Computed values

Crystal, Space group, System, Theory, Remark, Result, measured
In3Al2AsSb4, R3m, at p = 0.5 GPa, PET-MAD-S 1.6+D3(BJ) (machine-learned potential), -, volume 30.5 Å³/atom, -
PtSnS2Te2, P3m1, -, rVV10, doubtful: it relaxed to a cell whose proportions differ from the given one's by over 8%, volume 25.6 Å³/atom, -
Li2Ba2SbAs, P-6m2, -, PBEsol, -, lowest optical phonon at the zone centre (negative if imaginary) 62.99 cm⁻¹, -
zinc blende GaSb, F-43m, -, r²SCAN, -, volume 28.8 Å³/atom, -
BSi2As, I-42d, +0.75% (001) biaxial strain, B3PW91, -, "computed smallest direct gap 1.088 eV; energy relative to the unstrained cell 1.270 meV/atom; mean in-plane stress, positive in tension 1.735 GPa", -
NbWSe3Te, P3m1, -, BEEF-vdW, -, formation energy -0.51 eV/atom, -
Cu2AlBS4, I-4, -, PET-OMAD-S (machine-learned potential), -, volume 15.8 Å³/atom, -
YSc5AlN7, R3m, -, PBEsol, -, computed band gap 0.00 eV, -
Hf2Ge, I4/mcm, -, PBEsol, -, lowest optical phonon at the zone centre (negative if imaginary) 94.67 cm⁻¹, -
CsAg2I3, Immm, -, LDA, -, volume 34.8 Å³/atom, CsAg2I3 (Pnma): volume 39.52 Å³/atom (diffraction)
orthorhombic OsB2, Pmmn, "+2% biaxial strain in the (001) plane, other dimensions held", r²SCAN, -, "density of states within about 0.2 eV of the Fermi level 0.189 states/eV per atom; Drude plasma energy (mean over directions) 4.458 eV; resistivity times mean free path, ρλ (mean over directions) 16.47 10⁻¹⁶ Ω m²; energy relative to the unstrained cell 16.25 meV/atom; mean in-plane stress, positive in tension 13.53 GPa", -
Ag2InAlS2Se2, C2, -, PET-OMat-S (machine-learned potential), -, lowest optical phonon at the zone centre (negative if imaginary) 24.06 cm⁻¹, -
Na2SnZrSe2S2, P2/m, -, HSE06, doubtful: the gap is so narrow that the bands may be inverted, electron effective mass 0.53 m_e, -
MoSe2, R-3m, -, r2SCAN+rVV10, -, lowest optical phonon at the zone centre (negative if imaginary) 158.8 cm⁻¹, -
NiCuAl, Cmcm, -, PET-OMat-S (machine-learned potential), -, bulk modulus 150 GPa, -
Ag4Al, Immm, at p = 10 GPa, HSE06, -, volume 15.8 Å³/atom, -